{"compound": "cubic Ge3Mn4Ni9", "space_group": "Pm-3m, no. 221", "method": "r2SCAN+rVV10", "density [g/cm³]": 8.57, "energy above competing phases [meV/atom]": 65, "cohesive energy [eV/atom]": 4.63, "states at Fermi level [per eV per atom]": 0.87}
{"compound": "triclinic Cd2CuO8P2", "space_group": "P-1, no. 2", "method": "DFT-r2SCAN", "formation energy [eV/atom]": -1.94}
{"compound": "cubic I6ReTl2", "space_group": "Fm-3m, no. 225", "method": "r2SCAN+rVV10", "density [g/cm³]": 6.70, "energy above competing phases [meV/atom]": 13, "cohesive energy [eV/atom]": 2.73}
{"compound": "rhombohedral C2GaLiO6", "space_group": "R-3, no. 148", "method": "DFT-r2SCAN", "net magnetic moment [μB/atom]": 0.00}
{"compound": "CoFe2TcO6", "space_group": "R3", "method": "r2SCAN+U", "energy above competing phases [meV/atom]": 23}
{"compound": "1T-HfTe2", "space_group": "P-3m1", "method": "DFT-HSE06", "calculated band gap [eV]": 0.00}
{"compound": "trigonal AlBBaO4", "space_group": "P31c, no. 159", "method": "DFT-r2SCAN", "density [g/cm³]": 4.47, "energy above competing phases [meV/atom]": 29, "cohesive energy [eV/atom]": 6.40}
{"compound": "cubic LaMnO3", "space_group": "Pm-3m, no. 221", "method": "DFT-r2SCAN", "formation energy [eV/atom]": -2.97, "measured": "LaMnO3 (Pnma): formation enthalpy -2.954 eV/atom (298.15 K, experimental standard enthalpy)"}
{"compound": "trigonal N2S4Sc3Zr3", "space_group": "P3m1, no. 156", "method": "DFT-r2SCAN", "shear modulus [GPa]": 108, "Young's modulus [GPa]": 261}
{"compound": "rhombohedral CaIr2U", "space_group": "R-3m, no. 166", "method": "DFT-PBE", "formation energy [eV/atom]": -0.38}
{"compound": "SrSi2", "space_group": "Cmmm", "method": "DFT-r2SCAN", "net magnetic moment [μB/atom]": 0.00}
{"compound": "Fe3Ir3Ga2", "space_group": "P-4m2", "method": "DFT-r2SCAN", "density [g/cm³]": 13.83, "energy above competing phases [meV/atom]": -10, "cohesive energy [eV/atom]": 5.46, "states at Fermi level [per eV per atom]": 0.41}
{"compound": "LiF", "space_group": "Fm-3m", "method": "r2SCAN, harmonic", "lowest optical phonon at Γ (negative if imaginary) by r2SCAN [cm⁻¹]": 319, "highest phonon at Γ without the LO shift by r2SCAN [cm⁻¹]": 319, "lowest phonon among the waves that double the cell (negative if imaginary) by r2SCAN [cm⁻¹]": 221, "most imaginary phonon (negative, or 0 if there is none) by r2SCAN [cm⁻¹]": 0, "top of the phonon spectrum by r2SCAN [cm⁻¹]": 659, "mean phonon frequency by r2SCAN [cm⁻¹]": 336, "measured": "highest zone-centre phonon 305.2 cm⁻¹"}
{"compound": "trigonal In3Pt2", "space_group": "P-3m1, no. 164", "method": "DFT-r2SCAN", "net magnetic moment [μB/atom]": 0.00}
{"compound": "UPt3Be2", "space_group": "P6/mmm", "method": "DFT-PBE", "net magnetic moment [μB/atom]": 0.00}
{"compound": "PtIn6Ge2O9", "space_group": "Fm-3m", "method": "DFT-r2SCAN", "net magnetic moment [μB/atom]": 0.00}
{"compound": "tetragonal CrFO4S", "space_group": "I-4, no. 82", "method": "r2SCAN+U", "largest atomic moment [μB]": 2.42, "magnetisation [T]": 0.00, "lead of parallel spins over the best other order [meV per magnetic atom]": -15}
{"compound": "tetragonal Mn2NiO6", "space_group": "P4_2/mnm, no. 136", "method": "r2SCAN+U", "spin polarisation of a current along its best direction [%]": 0.0, "largest altermagnetic splitting [eV]": 0.00, "mean altermagnetic splitting [eV]": 0.000, "lead of the best altermagnetic order over the best other [meV per magnetic atom]": -5.8}
{"compound": "hexagonal AsLaRh", "space_group": "P6_3/mmc, no. 194", "method": "DFT-r2SCAN", "net magnetic moment [μB/atom]": 0.00}
{"compound": "rhombohedral BrCu", "space_group": "R3m, no. 160", "method": "PBE+D3", "density [g/cm³]": 6.11, "measured": "BrCu (γ, F-43m): density 5.132 g/cm³ (289 K, pycnometry)"}
{"compound": "tetragonal Ag5CsS2Te", "space_group": "P4/mmm, no. 123", "method": "r2SCAN+rVV10", "calculated band gap [eV]": 0.00}
{"compound": "orthorhombic Co5Cu2Y12", "space_group": "Imm2, no. 44", "method": "DFT-r2SCAN", "net magnetic moment [μB/atom]": 0.15}
{"compound": "rhombohedral AgBiS2", "space_group": "R-3m, no. 166", "method": "DFT-HSE06", "volume [Å³/atom]": 22.4, "measured": "AgBiS2 (P-3m1): volume 22.79 Å³/atom (diffraction)"}
{"compound": "tetragonal GeMn2", "space_group": "I4/mmm, no. 139", "method": "DFT (LDA)", "magnetisation with spins free to turn [T]": 0.67, "lead of the lowest order, collinear or not, over parallel spins [meV per magnetic atom]": 57}